DFT results

## Li3Ga in Fm-3m
DFT (PBE) results
volume: 16.2 Å³ per atom

## β-Ge3N4
DFT (PBE) results
volume: 12.6 Å³ per atom

## ordered Ga1.5Al0.5O3 in Cm, at 2 gigapascals
GFN1-xTB (tight binding) results
volume: 10.9 Å³ per atom

## ordered In0.5Ga0.5As0.875Sb0.125 in Amm2, -1.6% strain applied along the [100] axis
PET-OMat-S (machine-learned potential) results
volume: 27.2 Å³ per atom

## WNi2Al in Fm-3m
EAM (force field) results
volume: 13.7 Å³ per atom

## Au2O3 in Fdd2
DFT (PBEsol) results
volume: 13.1 Å³ per atom
observed: volume = 12.95 Å³/atom (diffraction)

## nickeline (NiAs)
SevenNet-l3i5 (machine-learned potential) results
volume: 14.5 Å³ per atom
observed: volume = 14.07 Å³/atom (diffraction)

## InGaAlAs3 in P3m1
PBE+D3 results
volume: 25.1 Å³ per atom

## VPtTe4 in P2/m
PBE+D3(BJ) results
volume: 24.7 Å³ per atom

## FeNiTe2 in P-3m1, biaxial ε_∥ = -4.5%, (10-10) plane
DFT (PBEsol) results
volume: 16.3 Å³ per atom

## rutile GeO2 in P42/mnm
DFT (PBEsol) results
volume: 9.4 Å³ per atom
observed: volume = 9.26 Å³/atom (diffraction)

## 4H-SiC, biaxial ε_∥ = +0.5%, (10-10) plane
Tersoff (force field) results
volume: 10.2 Å³ per atom
observed: unstrained SiC (24-layer polytype, R3m): volume = 10.37 Å³/atom (diffraction)

## AuAgSc2 in Fm-3m
DFT (PBEsol) results
volume: 19.0 Å³ per atom

## ilmenite CdSnO3 in R-3, +4.5% biaxial strain in the (11-20) plane
PET-MAD-S 1.6 (machine-learned potential) results
volume: 13.6 Å³ per atom

## Ti2IrNiSi2 in P21/m, -1.5% strain applied along the [001] axis
DFT (PBE) results
volume: 13.9 Å³ per atom

## HfVGeO6 in P3m1, at 10 GPa
DFT-LDA results
volume: 8.9 Å³ per atom